DFT results

formula	symmetry	case	measured	functional	result
W2Si3Ge	#38	+2.4% biaxial strain in the (001) plane, other dimensions held	-	DFT (LDA)	density of states within about 0.2 eV of the Fermi level 0.127 states/eV per atom
AgAuCd2Bi2	R3m	-1% biaxial strain in the (0001) plane	-	SevenNet-l3i5 (machine-learned potential)	volume 26 Å³ per atom
Ba2SrTi3O9	Cmmm	+1.6% uniaxial strain along [100], other dimensions held	-	DFT-PBEsol	calculated band gap 1.7 eV
Ta4ZrN5	#187	-	-	PET-OMat-S (machine-learned potential)	volume 11 Å³ per atom
Rb3Ni2F7	#139	-	-	PBE+U	volume 16 Å³ per atom
Nb5As4	#87	-	-	SCAN	density of states within about 0.2 eV of the Fermi level 0.389 states/eV per atom
zirconium orthosilicate	#119	-	ZrSiO4 (zircon, I41/amd): Poisson's ratio 0.25 (298 K), transverse speed of sound 4.828 km/s (single crystal, 298 K, Hill average from single-crystal elastic constants, ultrasonic pulse), Debye temperature 725 K (from elastic constants set iii); ZrSiO4 (zircon, metamict): longitudinal speed of sound 8.308 km/s (single crystal, 298 K, metamict (radiation-damaged), Hill average from single-crystal elastic constants, ultrasonic pulse)	MACE-MPA-0 (machine-learned potential)	elastic constant C44 62.05 GPa; Poisson's ratio (Hill average) 0.343; longitudinal speed of sound in a polycrystal 7.937 km/s; transverse speed of sound in a polycrystal 3.877 km/s; elastic Debye temperature 569.4 K
HfZrTi2O8	#6	-	-	HSE06+D3(BJ)	calculated smallest direct gap 4.739 eV
rock-salt AgCl	Fm-3m	-	bulk modulus 44 GPa	GFN1-xTB (tight binding)	bulk modulus 63 GPa
Hf2VCN2	#71	-1.2% biaxial strain in the (001) plane	-	PET-MAD-S 1.6 (machine-learned potential)	volume 11 Å³ per atom
fcc elemental silver	-	-	-	DFT-r2SCAN	mean Fermi velocity 14.94 10⁵ m/s
AgCrSeTe	#160	+3% biaxial strain in the (0001) plane	-	DFT-r2SCAN	density of states within about 0.2 eV of the Fermi level 0.470 states/eV per atom; mean Fermi velocity 3.532 10⁵ m/s; spin polarisation near the Fermi level 98.60 %; largest spin moment on one atom 3.447 μB
KMgAs	#129	-	-	PW91	elastic constant C33 37.63 GPa; elastic constant C44 13.83 GPa; Poisson's ratio (Hill average) 0.221; longitudinal speed of sound in a polycrystal 4.301 km/s; transverse speed of sound in a polycrystal 2.575 km/s; elastic Debye temperature 280.9 K
Zn2ScAl3O8	#166	-	-	DFT-PBEsol	lowest optical phonon at the zone centre (negative if imaginary) 166.4 cm⁻¹; mean electronic relative permittivity 3.791; long-wavelength refractive index (mean over directions) 1.947; birefringence (extraordinary less ordinary index) 0.076
B2 RuAl	Pm-3m	-0.5% biaxial strain in the (111) plane	unstrained RuAl (Pm-3m): band gap 0 eV (metallic, no gap)	DFT-PBEsol	calculated band gap 0.0 eV
TaSiC2	Pm	-1.5% uniaxial strain along [001]	-	CHGNet 0.3.0 (machine-learned potential)	volume 12 Å³ per atom